Calculated properties

Formula & Space group & System & Theory & Remark & E$_f$ [eV per atom] & experiment \\
\hline
AgGaTeSe & Pm & - & PBEsol & - & -0.18 & - \\
Co6 Ge6 In1 & P6/mmm & - & PBE & - & -0.09 & - \\
Al2 Bi3 In2 P1 & Pmm2 & - & PBE+D3(BJ) & doubtful: it includes the strain energy of another functional's geometry & 0.03 & - \\
ordered Sn$_{0.25}$Ge$_{0.625}$Si$_{0.125}$ & R3m & - & r2SCAN & - & 0.07 & - \\
C1 Mo2 & P$\bar{3}$1m & - & MACE-MPA-0 (machine-learned potential) & - & -0.15 & C1 Mo2 (phase not stated): formation enthalpy = -10.9 kcal/mol (298 K) \\
Bi1 K1 Te2 & R$\bar{3}$m & - & PBE & - & -0.62 & - \\
Ge2 Nb1 O6 Sb1 & Amm2 & - & MACE-MPA-0 (machine-learned potential) & - & -1.64 & - \\
ReWMo2S8 & P-6m2 & - & optB88-vdW & doubtful: it includes the strain energy of another functional's geometry & -0.94 & - \\
CdSnS2 & P4mm & - & TPSS & doubtful: it includes the strain energy of another functional's geometry & -0.30 & - \\
Al1 Mo1 Ta1 W1 & F$\bar{4}$3m & - & LDA & - & 0.08 & - \\
GaAlN2 & R3m & - & PET-MAD-S 1.6 (machine-learned potential) & - & -1.15 & - \\
N2 Ru1 W1 & P3m1 & - & r²SCAN+D3(BJ)-ATM & - & 0.05 & - \\
Al2 Co1 Ta1 & Fmmm & - & PBEsol & - & -0.09 & - \\
ordered InP$_{0.25}$As$_{0.75}$ & Pm & - & PBE+D3(BJ) & - & -0.19 & - \\
Au1 O4 Sc1 Zn1 & R3m & - & PBE & doubtful: it includes the strain energy of another functional's geometry & -1.49 & - \\
AgNS2 & Imm2 & - & r²SCAN+D3(BJ) & - & 0.44 & - \\
Hf1 O4 Si1 & Pmma & - & PBE & - & -3.04 & Hf1 O4 Si1 (I41/amd): formation enthalpy = -2050 kJ/mol (powder, 298 K, drop solution calorimetry) \\
PbTiO2Se & P4/mmm & - & LDA & - & -1.82 & - \\
Ge2Si & Fm-3m & - & PBE & - & 0.39 & - \\
W2MoTiSi5 & Cm & - & LAK & - & -0.21 & - \\
Mo1 Nb1 S4 & - & nanosheet & PBE & - & -0.96 & - \\
Al1 Ga1 In1 Sb3 & P3m1 & - & SevenNet-0 (machine-learned potential) & - & -0.14 & - \\
Ge3 Si2 Sn1 & Cm & Cm ordering, 44% unlike pairs & RPBE & - & 0.09 & - \\
Mg2 O6 Ti1 Zr1 & I4mm & - & r2SCAN & - & -3.05 & - \\
ordered Si$_{2.5}$Ge$_{0.5}$P$_4$ & Cc & - & PBE & - & 0.01 & - \\
O6 Sn1 Sr2 Ti1 & I4/m & - & PBE & doubtful: it includes the strain energy of another functional's geometry & -2.68 & - \\
As1 In5 P3 Sb1 & R3m & - & r2SCAN & - & -0.31 & - \\
PtCo & C2/m & - & PBE & - & -0.06 & PtCo (P4/mmm): formation enthalpy = -25 kJ/mol (thermochemical compilation) \\
Ge2 Ni2 Pt5 Sc4 & Pbam & - & PBE & - & -0.89 & - \\
C1 Hf8 Mo4 N3 & P$\bar{3}$m1 & - & PBEsol & - & -0.65 & - \\
N2 Ta1 W1 & Pmm2 & Pmm2 ordering, 33% unlike pairs & PET-MAD-S 1.6 (machine-learned potential) & - & -0.76 & - \\
Ag2 Cu1 Sn1 & P3m1 & - & PBEsol & - & 0.16 & - \\